Calculated properties

[PBE+D3(BJ)] defect stannite ZnGa2S4: density ρ = 3.884 g cm⁻³, mean nearest-neighbour distance = 2.303 Å, a = 5.167 Å, cell length c = 10.66 Å, shortest interatomic distance involving Ga = 2.298 Å [lab value: a = 5.297 Å (tetragonal, powder, XRD); ZnGa2S4 (defect chalcopyrite, I-4): density 3.8 g/cm³ (structure uncertain)]
[LDA] GeSe, sheet, +2% uniaxial strain in its plane, at right angles to a shortest lattice vector, other dimensions held: valence band maximum below the vacuum level = 4.55 eV
[r2SCAN] TiNbN2 (P4/mmm, No. 123), under biaxial strain of +1.6% in the (110) plane: density of states within about 0.2 eV of the Fermi energy = 0.488 states/eV per atom, E(ε) − E(0) = 11.28 meV per atom, mean biaxial stress (tension positive) = 10.92 GPa
[LDA] inverse perovskite Sc3AlN, fixed Sc3InN cell: density of states within about 0.2 eV of the Fermi energy = 0.453 states/eV per atom, VRH shear modulus G = 89.57 GPa, Hill-averaged Young's modulus = 211.0 GPa, elastic constant C11 = 231.4 GPa, elastic constant C12 = 48.06 GPa, elastic constant C44 = 88.20 GPa [lab value: unstrained Sc3AlN (cubic, Pm-3m): Young's modulus 249 GPa]
[MACE-MPA-0 (machine-learned potential)] FeMn2Ni (P4/mmm): K0 = 112 GPa
[PBEsol] Cu2SSe (P3m1), -0.75% biaxial strain in the (0001) plane: a = 3.778 Å, cell length c = 16.91 Å, density ρ = 5.675 g cm⁻³, mean nearest-neighbour distance = 2.265 Å, shortest S nearest-neighbour distance = 2.116 Å, longest S bond length in the first coordination shell = 2.292 Å
[PBE] La2YLuO6 (Cm, No. 8): formation energy per atom = -3.48 eV atom⁻¹
[PBEsol] L12 ScAl3 (Pm-3m, No. 221): density ρ = 3.105 g cm⁻³, mean nearest-neighbour distance = 2.877 Å, a = 4.068 Å, ⟨dNN⟩ (Al site, 12-fold coordination) = 2.877 Å [lab value: density 3.032 g/cm³ (X-ray density), a = 4.103 Å (L12 ordered cubic, 300 K)]